## NiAs-type MgTe (P63/mmc), +1% uniaxial strain along [11-20]
r2SCAN results
m_h* (harmonic average over directions): 0.342 m₀
E_strain: 0.526 meV/atom
applied uniaxial stress (σ > 0 for tension): 0.644 GPa

## Ag3PS4 (I-42m), -3% biaxial strain in the (001) plane, other dimensions held
SCAN+rVV10 results
calculated bandgap energy: 1.57 eV
experiment: unstrained Ag3PS4 (Pmn21): optical gap 2.43 eV (at room temperature, by diffuse reflectance)

## MoTiZr2N4 (P2/m), (100) plane strained biaxially by +3%, remaining dimensions unchanged
r2SCAN results
DOS near E_F (about ±0.2 eV): 0.327 states/eV per atom
E_strain: 36.26 meV/atom
mean in-plane stress (negative in compression): 17.07 GPa

## Al2Co2Ti (R3m), -1% [0001] uniaxial strain
r2SCAN results
DOS near E_F (about ±0.2 eV): 0.852 states/eV per atom
spin polarization around the Fermi energy: -35.06 %
max. atomic spin moment m_s: 1.045 μ_B